Simulation summary

scandium monotelluride in P6_3/mmc, #194, under uniaxial strain of +1% in the [0001] direction by AM05 → energy relative to the unstrained cell 0.386 meV/atom, uniaxial stress, positive in tension 0.530 GPa
Au in Fm-3m by DFT (PBEsol) → volume 17 Å³ per atom [measured: volume = 16.96 Å³/atom (diffraction)]
lutetium monosulfide in F-43m, #216 by RPBE → formation energy -1.4 eV per atom [measured: LuS (Fm-3m): formation enthalpy = -416.6 kJ/mol (powder, 298 K, Knudsen effusion mass spectrometry with Gibbs-Duhem integration)]
CeZnCuO4 in I4mm by SevenNet-0 (machine-learned potential) → lowest optical phonon at the zone centre (negative if imaginary) 78.54 cm⁻¹
AlIn4P5 in R3m, #160, under uniaxial strain of -1% in the [0001] direction by GFN1-xTB (tight binding) → energy relative to the unstrained cell 0.730 meV/atom, uniaxial stress, positive in tension -0.916 GPa
full-Heusler Li2NaSb by DFT (PBE) → calculated smallest direct gap 2.086 eV
CoRu in P3m1, #156 by DFT (PBE) → volume 12 Å³ per atom
F6In2KMo in Fm-3m, #225 by r2SCAN meta-GGA → lattice constant a 9.043 Å, density 4.299 g/cm³, mean distance to the nearest neighbour 2.322 Å
Bi4CaCdMn2 in Pmm2, #25 by DFT (PBEsol) → density of states within about 0.2 eV of the Fermi level 0.525 states/eV per atom, spin polarisation near the Fermi level 2.44 %, largest spin moment on one atom 3.468 μB
cubic perovskite RbZnF3 in Pm-3m by r2SCAN meta-GGA (remark: doubtful) → hole mass (harmonic mean over directions) 1.248 m_e
CdMgO6Sn2 in R3, #146 by r2SCAN meta-GGA → mean electron effective mass 0.26 electron masses
AlH3 in R-3c by GW (G₀W₀@PBE) → calculated band gap 4.3 eV [measured: optical gap = 3.72 eV (powder, UV-vis diffuse reflectance absorption edge)]
As4S3Se3, free-standing 2D crystal, uniaxially strained by +2% along a shortest lattice vector by HSE06 hybrid DFT → calculated smallest direct gap 3.120 eV
K2NbO6Ta in R3m, #160, (0001) biaxial strain, ε = +1.5% by DFT (PBE) → lattice constant a 5.797 Å, lattice constant c 13.93 Å, density 5.506 g/cm³, mean distance to the nearest neighbour 2.094 Å, shortest distance from O to its first shell of neighbours 1.919 Å, longest distance from O to its first shell of neighbours 2.164 Å
BiCuOSe in P4/nmm, #129 by optB88-vdW → volume 18 Å³ per atom
AlAs2In3Sb2 in Cmm2, #35, P = 3 GPa by DFT (PBEsol) → calculated smallest direct gap 0.163 eV
MgCd2S2Se in P3m1 by MACE-MPA-0 (machine-learned potential) → shear modulus (Hill average) 15.04 GPa, Young's modulus (Hill average) 40.88 GPa, elastic constant C11 75.40 GPa, elastic constant C12 38.86 GPa, elastic constant C13 32.17 GPa, elastic constant C33 78.80 GPa
zinc blende ZnS by DFT (PBE) → energy relative to the P63mc (form 1) structure -0.58 meV/atom
IrPt in R-3m, #166, (10-10) biaxial strain, ε = +3% by DFT-LDA → volume 15 Å³ per atom
HfLi2MoO6 in R3, #146, under uniaxial strain of -1% in the [0001] direction by DFT (PBEsol) → energy relative to the unstrained cell 0.722 meV/atom, uniaxial stress, positive in tension -1.967 GPa
CCrNTi in P4/mmm, #123 by DFT-LDA (remark: not the ground state) → lattice constant a 2.943 Å, lattice constant c 4.054 Å, density 5.954 g/cm³, mean distance to the nearest neighbour 2.027 Å, shortest distance from C to its first shell of neighbours 2.027 Å, longest distance from C to its first shell of neighbours 2.081 Å
Cd3Hg3Se8Zn2 in Cmm2, #35 by HSE06 hybrid DFT → calculated band gap 1.1 eV
BiInSe2Te in R3m by PBE+D3(BJ) → density 7.099 g/cm³, mean distance to the nearest neighbour 2.883 Å, lattice constant a 4.168 Å, lattice constant c 28.42 Å, mean distance from the Bi site to its 6 nearest neighbours 2.975 Å
Au2PbP2 in Cmcm, +0.75% biaxial strain in the (010) plane by DFT (PBE) → lattice constant a 3.342 Å, lattice constant b 11.49 Å, lattice constant c 11.42 Å, density 10.05 g/cm³, mean distance to the nearest neighbour 2.430 Å, shortest distance from P to its first shell of neighbours 2.245 Å [measured: Au2PbP2 (Cmcm): a = 3.236, b = 11.371, c = 11.218 Å (diffraction, on the paper's own axes)]